DFT results

[DFT (LDA)] Cs₂YLuS₄ [P-3m1], constrained to the Cs₂LaLuS₄ lattice: calculated lowest direct bandgap = 2.627 eV
[mBEEF] ordered GaTe₀.₅S₀.₅ [R3m], at 2 GPa: calculated lowest direct bandgap = 0.949 eV
[hybrid DFT (HSE06)] MgHgSe2 [I-42d], +2% uniaxial strain along [001]: calculated lowest direct bandgap = 1.632 eV, energy difference ΔE with respect to the unstrained lattice = 1.007 meV/atom, uniaxial stress (tension positive) = 0.597 GPa
[hybrid DFT (HSE06)] ordered In₀.₅Ga₀.₅N [P-4m2], at 10 GPa: calculated lowest direct bandgap = 1.649 eV; vs expt.: In0.5Ga0.5N (alloy, wurtzite, P63mc): band gap 1.75 eV (film, 295 K, optical absorption)
[DFT (PBEsol)] ordered In₀.₂₅Ga₀.₇₅N [Pmm2], at 8 GPa: calculated lowest direct bandgap = 1.065 eV; vs expt.: In0.25Ga0.75N (alloy, P63mc): band gap 2.55 eV (film, 105 nm, 295 K, optical transmission)
[DSH] IrBiTe [P2₁3]: calculated lowest direct bandgap = 1.029 eV
[hybrid DFT (HSE06)] Sr₂Zn₂Sb₂O [P6₃/mmc]: calculated lowest direct bandgap = 1.735 eV
[hybrid DFT (HSE06)] Y₂CN₂O₂ [P-3m1], constrained to the Lu₂CN₂O₂ lattice: calculated lowest direct bandgap = 5.384 eV
[PBEsol0] SnSi2 [I41/amd], +1.6% biaxial strain in the (110) plane, other dimensions held: calculated lowest direct bandgap = 1.168 eV
[GW (G₀W₀@HSE06)] Pb₃Sc₄O₉ [R-3]: calculated lowest direct bandgap = 3.500 eV
[HSEsol] MgCdSn2P2As2 [P1], +3% uniaxial strain along [100], other dimensions held: calculated lowest direct bandgap = 1.061 eV, energy difference ΔE with respect to the unstrained lattice = 6.327 meV/atom, uniaxial stress (tension positive) = 2.585 GPa
[hybrid DFT (HSE06)] tetradymite (Bi2Te2S) [R-3m]: calculated lowest direct bandgap = 0.743 eV; vs expt.: band gap 0.22 eV (polycrystal, from the Seebeck coefficient against temperature)
[TASK] Be2ZnSe3 [Cc], +2.4% biaxial strain in the (001) plane: calculated lowest direct bandgap = 4.216 eV
[PBE0] W₂SO₅ [P4mm], +0.5% biaxial strain parallel to (110): calculated lowest direct bandgap = 2.578 eV
[hybrid DFT (HSE06)] CsLaSe₂O₈ [P-3m1], constrained to the CsLaS₂O₈ lattice: calculated lowest direct bandgap = 6.328 eV
[hybrid DFT (HSE06)] NaAgC₂ [P4/mmm]: calculated lowest direct bandgap = 2.841 eV
[AM05] AlBNP [Pmc2₁], +1% biaxial strain parallel to (001): calculated lowest direct bandgap = 0.940 eV
[hybrid DFT (HSE06)] K₃Cd₂Cl₇ [I4/mmm]: calculated lowest direct bandgap = 4.424 eV
[WC] BaB₂ZrO₆ [R-3]: calculated lowest direct bandgap = 4.248 eV
[rev-vdW-DF2] ordered K₀.₅Li₀.₅CuBr₂ [I222], uniaxially strained by +1% along [010]: calculated lowest direct bandgap = 2.629 eV
[hybrid DFT (HSE06)] BaCaTe2 [R3m]: calculated lowest direct bandgap = 2.835 eV
[hybrid DFT (HSE06)] zircon-type yttrium orthovanadate, -3% biaxial strain parallel to (001): calculated lowest direct bandgap = 4.469 eV; vs expt.: unstrained YVO4 (I41/amd): band gap 3.7 eV (host lattice of activated phosphor)
[hybrid DFT (HSE06)] Cs₂SiP₂ [Ibam], constrained to the Cs₂GeP₂ lattice: calculated lowest direct bandgap = 2.470 eV
[r2SCANh] RbPbSbCl₆ [P312], at 1 GPa: calculated lowest direct bandgap = 3.814 eV
[HSE03+SOC] ordered Cd₀.₆Zn₀.₄S [I-4m2]: calculated lowest direct bandgap = 2.210 eV
[r2SCAN+SOC] CsCdBiCl₆ [P312], constrained to the TlCdBiCl₆ lattice: calculated lowest direct bandgap = 3.206 eV
[WC] Cs₂OsO₂Br₄ [C2/m]: calculated lowest direct bandgap = 1.648 eV
[r2SCAN+D4] Mg2Zn3Te5 [I-4m2], +1.5% uniaxial strain along [110], other dimensions held: calculated lowest direct bandgap = 2.019 eV
[GFN1-xTB (tight binding)] GeSi4 [I-4m2], at 1 GPa: calculated lowest direct bandgap = 0.399 eV
[hybrid DFT (HSE06)] AgIn₂PS₂ [I-4m2], constrained to the AgIn₂AsS₂ lattice: calculated lowest direct bandgap = 1.104 eV
[WC] AuPbTeF [P4/nmm], at 6 GPa: calculated lowest direct bandgap = 0.836 eV
[hybrid DFT (HSE06)] BeMgZn₂S₄ [P-42m], -0.5% biaxial strain parallel to (100): calculated lowest direct bandgap = 4.131 eV